Simulation summary

When Ag substituting for Au (site 1 of 3) in Ca3Au4 (R-3) (1 in 16) is calculated with r2SCAN meta-GGA, the substitution energy is 0.99 eV.
When the (010) surface plane of calcium scandium osmium oxide Ca$_{2}$ScOsO$_{6}$ (P2$_{1}$/c) (film thickness 5.6 Å) is calculated with DFT (PBEsol) (remark: not the ground state), the largest spin moment on one atom is 1.291 μB.
When a neutral Te$_\text{Cd}$ center (site 1 of 3) in Mg$_{3}$Cd$_{3}$S$_{2}$Te$_{4}$ (P1) (36-atom supercell, elemental reference states) is calculated with DFT (PBEsol), the formation energy is 2.23 eV.
When a Sn$_\text{P}$ center (site 1 of 5) in Ga$_{5}$AlP$_{5}$As (P3m1) (on 1 of 15 sublattice sites) is calculated with PBEsol+D3 (remark: doubtful: it includes the strain energy of another functional's geometry), the substitution energy is 1.79 eV.
We ran r2SCAN+rVV10 on a Re$_\text{Ni}$ center in NiSi$_{2}$ (nickel disilicide) (Fm$\bar{3}$m) (on 1 of 8 sublattice sites) and found that its substitution energy is 1.24 eV.
When a 2D slab of HfZr$_{2}$S$_{3}$Se$_{3}$ is calculated with r2SCAN meta-GGA, the lattice constant a is 3.735 Å, the lattice constant b is 19.40 Å and the height between the outermost atoms is 3.006 Å.
When the Zr-Ga compound Zr$_{2}$Ga (I4/mcm) is calculated with DFT (PBEsol), the volume is 19.7 Å³ per atom. When it is measured, the volume is 20.39 Å³/atom (diffraction).
We ran r2SCAN-L on a Cd$_\text{W}$ center in WC-type tungsten mononitride (on 1 of 18 sublattice sites) and found that its density of states within about 0.4 eV of the Fermi level is 0.396 states/eV per atom.
When a neutral Be$_\text{Zn}$ center in beryllium zinc telluride Be$_{2}$ZnTe$_{3}$ (Cc) (36-atom simulation cell) is calculated with r2SCAN meta-GGA, the theoretical widest gap near the Fermi level is 2.432 eV and the theoretical gap between filled and empty levels is 2.432 eV.
We ran PET-OMat-S (machine-learned potential) on a neutral Ta$_\text{Cu}$ center in Ta-Ir-Cu compound TaIr$_{2}$Cu (P4/mmm) (32-atom supercell, elemental reference states) and found that its formation energy is -0.39 eV.
When a neutral F$_\text{i}$ center in manganese zinc tungsten oxide MnZn$_{2}$WO$_{6}$ (R3) (40-atom supercell, elemental reference states) is calculated with HSE06 hybrid DFT (remark: not the ground state), the formation energy is -0.54 eV.
When the Ta-Au compound Ta$_{2}$Au (Fmmm) is calculated with optB88-vdW, the density of states within about 0.4 eV of the Fermi level is 0.650 states/eV per atom.
When the tantalum niobium nitride TaNb$_{3}$N$_{5}$ (Cm) is calculated with PET-MAD-S 1.6 (machine-learned potential), the transverse speed of sound in a polycrystal is 3.898 km/s and the elastic Debye temperature is 577.6 K.
We ran MGGAC on Al$_{2}$S$_{2}$Se (C2/m) and found that its mean electron effective mass is 0.66 electron masses.
When the strontium molybdenum oxide Sr$_{3}$MoO$_{6}$ (P2$_{1}$/c) is calculated with DD-PBE0, the theoretical widest gap near the Fermi level is 4.448 eV and the theoretical gap between filled and empty levels is 4.448 eV.
We ran optB88-vdW on the scandium zinc aluminum oxide ScZn$_{3}$AlO$_{6}$ (R3m) and found that its theoretical widest gap near the Fermi level is 2.386 eV and its theoretical gap between filled and empty levels is 2.386 eV.
When a (100)-oriented slab of Pd-In compound Pd$_{2}$In$_{3}$ (thickness ~11 Å, Tl replacing the outermost In atoms) is calculated with HSE06 hybrid DFT, the theoretical band gap is 0.00 eV.
We ran HSE06 hybrid DFT on the (100) surface plane of radium magnesium fluoride Ra$_{2}$MgF$_{6}$ (I4/mmm) (film thickness 6.1 Å) and found that its surface energy is 0.53 J/m².
We ran rMS-RPBEl on Al2SSe2 (Imm2) and found that its hole mass (harmonic mean over directions) is 1.301 m_e.
When the indium palladium antimonide In$_{7}$PdSb$_{8}$ (P$\bar{4}$m2) (two solute atoms far from each other) is calculated with r2SCAN+rVV10 (remark: doubtful), the interaction energy of the pair (negative for attraction) is 0.033 eV.
When Cu2HfS3 (P21/m) is calculated with r2SCAN meta-GGA, the formation energy is -1.05 eV per atom.
When Cd$_{4}$SnGe$_{3}$As$_{8}$ (C2) is calculated with MS2 (remark: doubtful: it includes the strain energy of another functional's geometry), the energy of mixing from CdSnAs2 and CdGeAs2 in the I-42d structure is 4.716 meV/atom.
When 1T-niobium(IV) sulfide (P$\bar{3}$m1) is calculated with DFT-LDA, the density of states within about 0.4 eV of the Fermi level is 0.527 states/eV per atom.
We ran HSE06 hybrid DFT on the (101) surface plane of calcium tungsten nitride Ca$_{3}$W$_{2}$N$_{6}$ (I4/mmm) (film thickness 7.6 Å) and found that its theoretical smallest direct gap is 1.753 eV.